rhombohedral ScBiFe<sub>2</sub>O<sub>6</sub> [R3, No. 146], (0001) biaxial strain, ε = -4.5% | LDA (remark: doubtful: the run may have ended in a false, metastable or unconverged electronic or spin state) | unit cell dimension c 14.16 Å | crystal density 7.512 g cm⁻³ | nearest-neighbor distance averaged over all atoms 1.939 Å | shortest Bi nearest-neighbour distance 2.286 Å | longest Bi–X distance (X = first-shell neighbor) 2.390 Å | out-of-plane strain normal to (0001) 5.781 %
Cd8SSeTe6 [Pmm2], -0.5% biaxial strain in the (100) plane | PBE | longest Se–X distance (X = first-shell neighbor) 2.712 Å | out-of-plane strain normal to (100) 0.442 %
GeSb2SeTe3, sheet, +1% biaxial strain in its plane | PBE (remark: doubtful) | electron affinity 4.4 eV
rhombohedral CaB<sub>2</sub>CrO<sub>6</sub> [R-3, No. 148] | PBE | ΔH<sub>f</sub> -2.4 eV atom⁻¹
tetragonal ZnGaAlSe<sub>4</sub> [I-4, No. 82], at 2 gigapascals | r2SCAN | computed smallest direct gap 2.679 eV
monoclinic Ir<sub>2</sub>PtNiSi<sub>4</sub> [Pm, No. 6], (001) biaxial strain, ε = -1% | PET-OMat-S (machine-learned potential) | energy relative to the unstrained structure 2.825 meV/atom | direction-averaged in-plane stress σ<sub>ip</sub> (positive for tension) -3.209 GPa
FeSi-type RuSi [P213] | LDA | cell volume per atom 13 Å3/atom
monoclinic BaTiO<sub>2</sub>S [Pm, No. 6], -2.4% strain along [010], no Poisson relaxation | r2SCAN (remark: doubtful) | electron band mass 1.19 m_e
Sc3In3AlN7 [Cm], +1% biaxial strain in the (001) plane | MACE-MPA-0 (machine-learned potential) | cell volume per atom 12 Å3/atom
CsNaCl2 [R-3m] | PBE (remark: without LO-TO splitting) | highest-frequency Γ mode without LO–TO splitting 154 cm-1
trigonal AgInPCl [P3m1, No. 156], (10-10) biaxial strain, ε = +1.5% | PET-OMAD-S+D3(BJ) (machine-learned potential) | energy relative to the unstrained structure 2.590 meV/atom | direction-averaged in-plane stress σ<sub>ip</sub> (positive for tension) 1.148 GPa
LiNa3O2 [R-3m] | PBEsol | crystal density 1.643 g cm⁻³ | nearest-neighbor distance averaged over all atoms 1.975 Å | lattice parameter a 6.950 Å | unit cell dimension c 7.821 Å | mean distance between the sodium site and the 2 closest atoms 2.170 Å
orthorhombic RuCo<sub>2</sub>NiSi<sub>8</sub> [Pmmm, No. 47] | PET-OMat-S (machine-learned potential) | compression modulus 155 GPa
hexagonal Ti<sub>7</sub>V [P-6m2, No. 187] | GFN1-xTB (tight binding) (remark: without LO-TO splitting) | highest-frequency Γ mode without LO–TO splitting 306 cm-1
tetragonal Cu<sub>2</sub>PbTiO<sub>4</sub> [I-4m2, No. 119], at 5 gigapascals | PBE | computed band-gap energy 0.0 eV
TaWS4 [P-6m2], +2% biaxial strain in the (0001) plane, other dimensions held | LDA | computed band-gap energy 0.0 eV
galena (lead(II) sulfide) [Fm-3m, No. 225], at 3 gigapascals | AM05 | computed smallest direct gap 0.240 eV [experiment: PbS (rocksalt, Fm-3m) at ambient pressure: smallest direct gap 0.41 eV (300 K, direct)]
tetragonal MnRu<sub>3</sub>Sn<sub>6</sub> [P-4c2, No. 116] | PBE | magnetic moment per atom 0.0 μ_B/atom
zinc-blende copper(I) bromide | GFN1-xTB (tight binding) | electron band mass 0.32 m_e [experiment: electron mass 0.21 m_e (quoted handbook value)]
trigonal Sn<sub>3</sub>TiS<sub>2</sub>Se<sub>6</sub> [P-3m1, No. 164] | HSE06 | computed band-gap energy 0.7 eV
hexagonal YPtMg [P-62m, No. 189] | PET-OMat-S (machine-learned potential) | ΔH<sub>f</sub> -1.0 eV atom⁻¹
cubic ZnMn<sub>2</sub>Se<sub>4</sub> [Fd-3m, No. 227] | PBEsol | magnetic moment per atom 1.1 μ_B/atom
cubic Ag<sub>2</sub>MgZnH<sub>6</sub> [Fm-3m, No. 225] | PET-OMat-S (machine-learned potential) | cell volume per atom 10 Å3/atom
trigonal Y<sub>3</sub>Sc<sub>2</sub>InSb<sub>6</sub> [P3m1, No. 156] | PBEsol | ΔH<sub>f</sub> -0.9 eV atom⁻¹
trigonal HfSSe [P3m1, No. 156] | PBE+D3(BJ) | compression modulus 38 GPa
orthorhombic CdZnSSe [Pmm2, No. 25], ε_[001] = -0.8%, uniaxial | Stillinger-Weber (force field) (remark: without LO-TO splitting) | highest-frequency Γ mode without LO–TO splitting 430 cm-1
orthorhombic titanium dioxide [C222<sub>1</sub>, No. 20] | PBEsol | crystal density 1.823 g cm⁻³ | nearest-neighbor distance averaged over all atoms 1.808 Å | lattice parameter a 5.907 Å | lattice constant b 10.23 Å | unit cell dimension c 9.632 Å | mean distance between the titanium site and the 4 closest atoms 1.808 Å [experiment: TiO2 (tetragonal 4/mmm): density 4250 kg/m³, or 4.25 g/cm³ (single crystal)]
orthorhombic HfW<sub>2</sub>TiO<sub>8</sub> [Pmmm, No. 47], (010) biaxial strain, ε = -2.4% | PBE | cell volume per atom 11 Å3/atom
monoclinic YLuTa<sub>2</sub>O<sub>8</sub> [P2, No. 3], (010) biaxial strain, ε = +1.2% | PBEsol | hole effective mass (harmonic mean over directions) 1.849 m_e | energy relative to the unstrained structure 3.457 meV/atom | direction-averaged in-plane stress σ<sub>ip</sub> (positive for tension) 4.004 GPa
NbWCN [P3m1], +1.2% biaxial strain in the (0001) plane | PET-OMAD-S (machine-learned potential) | cell volume per atom 11 Å3/atom
trigonal EuCdZnP<sub>2</sub> [P3m1, No. 156] | MACE-MPA-0 (machine-learned potential) | lowest q = 0 optical phonon frequency ν<sub>opt</sub> (minus sign if imaginary) 78.19 cm-1
orthorhombic ordered Ge<sub>0.5</sub>Si<sub>0.5</sub>O<sub>2</sub> [Cmmm, No. 65], (100) biaxial strain, ε = +0.5% | PBE | lowest q = 0 optical phonon frequency ν<sub>opt</sub> (minus sign if imaginary) 187.0 cm-1 | mean clamped-ion dielectric constant 3.979